First-principles data

Compound & Space group & System & Theory & Remark & Result & measured \\
\hline
As$_6$Ca$_5$LuSr$_3$ & C2/m & close dopant pair & DFT-r2SCAN & - & shortest Lu···Lu pair distance d$_{min}$ 3.639 Å & - \\
Pb2CdSe3 & P-3m1 & (10-10) surface, 10.9 Å film & mBEEF & - & VBM depth below vacuum 5.22 eV & - \\
Cl$_4$Hf$_2$STe$_3$ & Cm & - & DFT (LDA) & - & electron effective mass 0.39 m_e & - \\
Au$_9$Mg$_2$Mn & P4/mmm & neutral Mg on the Au site (site 1 of 4), supercell size: 24 atoms & HISS & - & spin polarization near the Fermi level -9.31 %; total magnetic moment per cell 9.645 μ_B; largest single-site spin moment (m$_{max}$) 4.655 μ_B & - \\
CaCu$_2$GeS$_4$ & I-42m & - & PET-OMat-S+D3(BJ) (machine-learned potential) & without LO-TO splitting & highest phonon wavenumber at q = 0 (without LO–TO splitting) 398 cm-1 & - \\
SrSn2Te3 & P-3m1 & - & DFT-r2SCAN & - & reciprocal of the direction-averaged inverse hole effective mass 0.174 m_e & - \\
PtRhRu$_2$ & P4mm & - & DFT-PBEsol & - & density of states N(E) averaged over approximately E$_F$ ± 0.2 eV 1.072 states/eV per atom; Fermi-surface average of v$_F$ 4.910 10⁵ m/s; VRH shear modulus G 181.4 GPa; polycrystalline Young's modulus (Hill) 457.1 GPa; elastic stiffness c11 620.2 GPa; elastic stiffness c12 121.3 GPa & - \\
FeNi$_5$PdPt & P4/mmm & neutral Pt-site vacancy, supercell size: 32 atoms & DFT-PBEsol & - & density of states N(E) averaged over approximately E$_F$ ± 0.4 eV 1.153 states/eV per atom; spin polarization near the Fermi level -47.67 %; total magnetic moment per cell 26.39 μ_B; largest single-site spin moment (m$_{max}$) 2.922 μ_B & - \\
Co$_4$Rh & I4/mmm & - & PBEsol+SOC & - & magnetic moment per atom 1.40 μ_B/atom & - \\
Mo$_6$TaTi$_2$ & C2/m & neutral Mo-site vacancy (14-fold site), 27-atom supercell, elemental reference states & PET-OMat-S (machine-learned potential) & - & ΔE$_f$ 3.42 eV & - \\
SnS2 & I41/amd & - & DD-RSH-CAM & - & calculated largest energy gap near the Fermi level 2.294 eV; calculated electronic gap between occupied and empty levels 2.294 eV & SnS2 (CdI2 type, P-3m1): band gap 2.21 eV (indirect, optical absorption) \\
CuFePd$_3$ (001) surface & Cmcm & 7.7 Å thick & DFT-HSE06 & doubtful: it includes the strain energy of another functional's geometry & specific surface energy 1.55 J m⁻² & - \\
TaMoS4 & R3m & Fe substituting for Ta, 1 in 4 & rVV10 & - & density of states N(E) averaged over approximately E$_F$ ± 0.4 eV 0.186 states/eV per atom & - \\
magnesium carbodiimide & P6$_3$/mmc & substitutional In on the Mg site, 1 in every 18 substituted & MACE-MPA-0 (machine-learned potential) & - & energy of substitution 2.36 eV & - \\
MoTe2 & P-6m2 & sheet, 2 layers & r²SCAN+rVV10 & - & calculated direct band gap 1.133 eV & MoTe2 (P63/mmc): smallest direct gap 1.06 eV (roughly, as the A exciton's energy, at an unstated temperature, by spectroscopic ellipsometry, on exfoliated multilayer flakes) \\
AlInPSb & P3m1 & substitutional Bi on the Sb site, Bi doping level: 5.56% & DFT-r2SCAN & - & lattice parameter a 4.221 Å; c lattice constant 7.084 Å; mean distance between the dopant and its 4 nearest neighbours 2.761 Å; relative change in volume per atom 0.234 % & - \\
S$_5$Sn$_4$ & I4/m & neutral H interstitial defect, supercell size: 36 atoms & DFT-r2SCAN & - & displacement d$_{max}$ of the most displaced host atom 0.168 Å & - \\
AsSeCl & C2/m & - & HSE06+D3 & - & electron effective mass 0.57 m_e & - \\
Ag$_4$LaZn & F-43m & substitutional Li on the Ag site, 1 in every 16 substituted & DFT-r2SCAN & - & lattice parameter a 7.865 Å; mean distance between the dopant and its 6 nearest neighbours 2.668 Å; relative change in volume per atom -0.762 % & - \\
BGaIn$_4$P$_6$ & Cm & - & PET-MAD-S 1.6+D3(BJ) (machine-learned potential) & - & VRH shear modulus G 36.36 GPa; polycrystalline Young's modulus (Hill) 94.36 GPa; maximum phonon frequency at Γ (simulation cell) 652.7 cm-1; ν$_{VRH}$ 0.298; estimated Vickers hardness (empirical correlation) 5.490 GPa; v$_L$ (polycrystal) 5.233 km s⁻¹ & - \\
ordered WSe$_{1.5}$Te$_{0.5}$ & Pmm2 & neutral Se self-interstitial, 24-atom supercell, elemental reference states & r²SCAN+rVV10 & - & ΔE$_f$ 2.78 eV & - \\
Hf$_6$PtSe$_2$ (10-10) surface & P-62m & 19.2 Å thick & DFT-HSE06 & - & density of states N(E) averaged over approximately E$_F$ ± 0.2 eV 0.478 states/eV per atom & - \\
CoGeZr$_2$ (001) surface & P2$_1$/m & 6.9 Å thick & DFT-PBEsol & - & WF 3.11 eV & - \\
chalcopyrite AgGaS2 & I-42d & Ta substituting for Ga, 1 in 10 & DFT-HSE06 & - & energy of substitution 1.69 eV & - \\
Fe3Al2Si & P63/mmc & (10-10) surface, 4.1 Å film & DFT (LDA) & - & magnetic moment per atom 1.02 μ_B/atom & - \\
Au$_2$Ca$_2$La (101) surface & P4/mbm & 7.6 Å thick & DFT-HSE06 & - & WF 2.89 eV & - \\
Ga6N3As2Sb & Cm & - & DFT-HSE06 & - & density of states N(E) averaged over approximately E$_F$ ± 0.4 eV 0.088 states/eV per atom & - \\
Al$_2$Cu$_2$S$_2$SeTe & Pm & - & DFT-PBEsol & - & ΔE$_{mix}$ vs. Ama2 CuAlSTe and Ama2 CuAlSSe 2.930 meV per atom & - \\
NaHgPS4 & I-4 & (100) surface, 12.7 Å film & DFT-r2SCAN & doubtful: the cells may differ in a second way, such as a distortion that only some of them made, so their differences needn't come from the stated change & calculated E$_g$ 2.64 eV & - \\
C$_2$Ge$_3$ & I-4m2 & - & HISS & - & density of states N(E) averaged over approximately E$_F$ ± 0.4 eV 0.024 states/eV per atom & - \\
Pb$_2$S$_2$SeSn & Pm & substitutional P on the S site (site 4 of 4), 1 in every 8 substituted & DFT-r2SCAN & - & energy of substitution 1.59 eV & - \\
ordered Hf$_{0.5}$Zr$_{0.5}$S$_2$ & - & ultrathin sheet & sX-LDA & - & VBM depth below vacuum 7.08 eV & - \\